| Crystal | Space group | Case | Method | Result | expt. |
|---|---|---|---|---|---|
| bismuth titanium oxide Bi4Ti3O12 | C2/m | - | optB88-vdW | harmonic average of the effective mass of holes over crystal directions 1.627 mₑ | - |
| W2TeO9 | P4/mmm | (001)-plane biaxial strain: +2% | r²SCAN | mean in-plane normal stress in the tension-positive convention 11.94 GPa | - |
| MgCdAlGa3O8 | R3m | - | GGA-PBEsol | electron effective mass m* 0.26 mₑ | - |
| anti-NiAs-type NbN | - | (11-20)-plane biaxial strain: -3% | GGA-PBE | cell length a 2.932 Å; unit-cell edge length c 5.397 Å; mass per unit volume 8.624 g cm⁻³; nearest-neighbor distance averaged over all atoms 2.161 Å; shortest Nb–X distance (X in the first shell) 2.161 Å; longest Nb bond length in the first coordination shell 2.192 Å | unstrained NbN (NaCl type, Fm-3m): density = 8.4 g/cm³; unstrained NbN (hexagonal, P63/mmc): a = 2.968, c = 5.548 Å |
| ordered ZnS0.8Se0.2 | Immm | - | GGA-PBE | V/N 17.2 A^3/atom | - |
| ordered Ga0.5Al0.5Sb | P3m1 | +1% strain applied along the [1-100] axis | DFT-LDA | lowest zone-centre optic mode frequency (negative when imaginary) 40.40 cm⁻¹ | - |
| ZnHgSeTe | Pmm2 | -1% biaxial strain in the (100) plane | SevenNet-0 (machine-learned potential) | V/N 29.8 A^3/atom | - |
| intermetallic AuAgCd2 | Fm-3m | - | SCAN | V/N 18.4 A^3/atom | volume = 18.35 Å³/atom (diffraction) |
| wurtzite LiI | - | (0001)-plane biaxial strain: -1.5% | PBE+D3 | harmonic average of the effective mass of holes over crystal directions 0.931 mₑ | - |
| GePSe3 | P2_1/c | - | vdW-DF2 | computed minimum direct energy gap 1.426 eV | - |
| WNb2VO8 | Pm | +3% uniaxial strain along [100] | GGA-PBE | magnetic moment per atom 0.00 μB/atom | - |
| CdZn4Te5 | I-4m2 | -0.5% uniaxial strain along [001] | GGA-PBE | harmonic average of the effective mass of holes over crystal directions 0.196 mₑ | - |
| PbNdZnTaO6 | F-43m | - | SevenNet-l3i5 (machine-learned potential) | V/N 13.2 A^3/atom | - |
| silver nickel indium antimonide Ag3Ni3In2Sb2 | Pmm2 | - | LAK | DOS within ~0.2 eV of EF 0.356 states/eV per atom | - |
| Li4TeSeO8 | Amm2 | -3% biaxial strain in the (001) plane | HSE06@PBE | computed minimum direct energy gap 4.299 eV | - |
| ordered SnS0.2Se0.8 | R-3m | (0001)-plane biaxial strain: +0.5% | PET-OMAD-S (machine-learned potential) | V/N 25.8 A^3/atom | - |
| V2W2CN3 | Pmm2 | - | GGA-PBEsol | formation energy -0.67 eV/atom | - |
| RbLuSe2 | R-3m | +3% uniaxial strain along [0001] | GGA-PBE | lowest zone-centre optic mode frequency (negative when imaginary) 56.80 cm⁻¹ | - |
| ordered Hf0.5Ti0.5Se2 | I4_1/amd | - | MACE-MPA-0+D3(BJ) (machine-learned potential) | formation energy -0.86 eV/atom | - |
| copper zinc lead sulfide Cu2ZnPbS4 | Pmn2_1 | - | PET-OMAD-S (machine-learned potential) | lowest zone-centre optic mode frequency (negative when imaginary) 44.77 cm⁻¹ | - |
| TaGe | F-43m | - | GGA-PBE | DOS within ~0.2 eV of EF 0.855 states/eV per atom; average band velocity magnitude at EF 3.668 10⁵ m/s | - |
| Al3P2As | Imm2 | -2.25% strain applied along the [001] axis | GGA-PBEsol | E_strained − E_unstrained 2.583 meV/atom; applied uniaxial stress (σ > 0 for tension) -1.661 GPa | - |
| In2GaAlO6 | R3 | - | MACE-MPA-0 (machine-learned potential) | V/N 11.2 A^3/atom | - |
| ordered Si0.5Ge0.5 | P-6m2 | - | r²SCAN | θD from the mean sound velocity 474.2 K | - |
| TiMo2ReS8 | P-6m2 | - | rev-vdW-DF2 | computed band-gap energy 0.00 eV | - |
| hafnium cobalt nickel silicide Hf3Co4Ni2Si6 | F222 | (001)-plane biaxial strain: +1% | GGA-PBEsol | computed band-gap energy 0.00 eV | - |
| intermetallic Rh2Ni3Al10 | P4/mmm | (001)-plane biaxial strain: +4.5% | GGA-PBE | DOS within ~0.4 eV of EF 0.419 states/eV per atom; E_strained − E_unstrained 40.93 meV/atom; mean in-plane normal stress in the tension-positive convention 8.620 GPa | - |
| yttrium gallium oxide Y3GaO6 | Cmc2_1 | +1% strain applied along the [001] axis | GGA-PBEsol | V/N 13.1 A^3/atom | - |
| YScAlN3 | C2/m | - | PET-MAD-S 1.6 (machine-learned potential) | formation energy -1.72 eV/atom | - |
| magnesium cadmium cobalt oxide Mg2CdCo3O6 | P3m1 | - | GGA-PBE | formation energy -1.33 eV/atom | - |
| LaPd2As2 | I4/mmm | +3% biaxial strain in the (001) plane | AM05 | DOS within ~0.2 eV of EF 0.329 states/eV per atom | - |
| NaO | Immm | - | GW (G₀W₀@PBE) | computed minimum direct energy gap 5.325 eV | - |